{"formula": "orthorhombic NbVSn2O8", "sg": "No. 71", "xc": "LAK", "remark": "doubtful: it includes the strain energy of another functional's geometry", "ΔE_f [eV atom⁻¹]": -2.43}
{"formula": "orthorhombic ZrNiSi2", "sg": "No. 31", "xc": "GGA-PBEsol", "ΔE_f [eV atom⁻¹]": -0.73}
{"formula": "orthorhombic Ag10NiPdSn4", "sg": "No. 42", "xc": "PET-OMat-S (machine-learned potential)", "ΔE_f [eV atom⁻¹]": -0.05}
{"formula": "rhombohedral Mg4SnSi3N8", "sg": "No. 160", "xc": "GGA-PBE", "ΔE_f [eV atom⁻¹]": -0.63}
{"formula": "tetragonal SrAu2O4", "sg": "No. 88", "xc": "WC", "remark": "doubtful: it includes the strain energy of another functional's geometry", "ΔE_f [eV atom⁻¹]": -1.16}
{"formula": "cubic GaB3P4", "sg": "No. 215", "xc": "MACE-MPA-0 (machine-learned potential)", "ΔE_f [eV atom⁻¹]": -0.20}
{"formula": "rhombohedral Al8AsP3Bi4", "sg": "No. 160", "xc": "PET-MAD-S 1.6 (machine-learned potential)", "ΔE_f [eV atom⁻¹]": -0.23}
{"formula": "Y4C4IBr3", "case": "sheet", "xc": "GGA-PBE", "remark": "doubtful: it includes the strain energy of another functional's geometry", "ΔE_f [eV atom⁻¹]": -1.13}
{"formula": "orthorhombic ordered Al0.25Ga0.75N", "sg": "No. 38", "xc": "GGA-PBE", "ΔE_f [eV atom⁻¹]": -0.62}
{"formula": "tetragonal Rb2AgInBr5Cl", "sg": "No. 107", "xc": "revPBE+D3(BJ)", "ΔE_f [eV atom⁻¹]": -1.40}
{"formula": "1T-tantalum disulfide", "xc": "rev-vdW-DF2", "ΔE_f [eV atom⁻¹]": -1.18, "observed": "TaS2 (P63/mmc): formation enthalpy -354 kJ/mol (powder, Kubaschewski's thermochemical tables)"}
{"formula": "rhombohedral InBNAs", "sg": "No. 160", "xc": "GGA-PBE", "remark": "doubtful: it includes the strain energy of another functional's geometry", "ΔE_f [eV atom⁻¹]": -0.05}
{"formula": "hexagonal Zr3Pd4Si2", "sg": "No. 189", "xc": "LDA", "remark": "doubtful: it includes the strain energy of another functional's geometry", "ΔE_f [eV atom⁻¹]": -0.89}
{"formula": "trigonal InGa5P5As", "sg": "No. 156", "xc": "SevenNet-0+D3(BJ) (machine-learned potential)", "ΔE_f [eV atom⁻¹]": -0.33}
{"formula": "monoclinic InSb2Se4Br", "sg": "No. 12", "xc": "PBE+D3(BJ)", "ΔE_f [eV atom⁻¹]": -0.46}
{"formula": "rhombohedral Rb4Au7Sn2", "sg": "No. 166", "xc": "GGA-PBEsol", "ΔE_f [eV atom⁻¹]": -0.29}